Crystal	Space group	Case	Theory	Remark	Cell volume per atom [Å³ per atom]	experimental value
orthorhombic ordered InP₀.₅As₀.₅	Pmm2, #25	+3% (001) biaxial strain	PET-OMAD-S (machine-learned potential)	-	27.4	-
InGa3O6	Cm	-	GFN1-xTB (tight binding)	-	11.9	-
hexagonal manganese monotelluride	P6₃/mmc, #194	-	GGA-PBEsol	-	21.1	MnTe (Fm-3m): volume = 26.73 Å³/atom (diffraction)
cubic zinc monosulfide	F4̄3m, #216	under 12 GPa	PET-MAD-S 1.6 (machine-learned potential)	-	17.3	ZnS (F-43m) at ambient pressure: volume = 19.84 Å³/atom (diffraction)
rhombohedral ordered InP₀.₅Sb₀.₅	R3m, #160	-	GGA-PBEsol	-	29.6	-
rhombohedral AlYS₃	R3̄c, #167	under 2.5 GPa	PET-OMat-S (machine-learned potential)	-	19.1	-
trigonal ordered Cd₀.₅Hg₀.₅Se	P3m1, #156	-	GGA-PBE	-	30.2	-
monoclinic Al₂GaYN₄	C2/m, #12	uniaxial [100] strain of -0.5%	PET-MAD-S 1.6 (machine-learned potential)	-	10.1	-
cubic chromium diselenide	Fd3̄m, #227	-	r2SCAN+rVV10	-	20.8	-
orthorhombic zinc metasilicate	Ibam, #72	-	GGA-PBEsol	-	14.1	ZnSiO3 (C2/c): volume = 11.05 Å³/atom (diffraction)
B2 nickel monoaluminide	-	-	GGA-PBE	-	12.1	volume = 11.96 Å³/atom (diffraction)
trigonal MoHfN₂	P3m1, #156	-2.4% (0001) biaxial strain	MACE-MPA-0 (machine-learned potential)	-	10.8	-
trigonal ordered In₀.₂₅Ga₀.₇₅S	P3m1, #156	-	rVV10	-	23.5	-
HfZr2SnO8	P-4m2	-	MACE-MPA-0 (machine-learned potential)	-	11.7	-
orthorhombic TiHfN	Cmmm, #65	-3% (010) biaxial strain	PET-OMat-S (machine-learned potential)	-	13.4	-
tetragonal ZnPb₂Te₃	I4/mmm, #139	under 2 GPa	GGA-PBE	-	30.6	-
AlInN2	Cm	+0.75% biaxial strain in the (001) plane	GGA-PBEsol	-	12.9	-
tetragonal Zn₃SeTe₂	I4̄m2, #119	atomic ordering with I4̄m2 symmetry	vdW-DF-C09	-	26.1	-
orthorhombic Ti₂HfPb₃O₉	Cmmm, #65	under 6 GPa	MACE-MPA-0+D3(BJ) (machine-learned potential)	-	12.6	-
rock-salt BaTe	Fm-3m	-	PET-OMat-S (machine-learned potential)	-	44.6	volume = 42.62 Å³/atom (diffraction)
trigonal AlIn₂Sb₃	P3m1, #156	uniaxial [112̄0] strain of -1%	GGA-PBE	-	34.6	-
trigonal Al₂GaN₃	P3̄m1, #164	-	DFT-LDA	-	8.5	-
rhombohedral LuTlS₂	R3̄m, #166	uniaxial [0001] strain of -1%	MACE-MPA-0 (machine-learned potential)	-	25.3	-
orthorhombic CuCoNb	Imma, #74	-	r²SCAN	doubtful: the cells may be in different spin or electronic states, so their differences needn't come from the stated change	13.3	-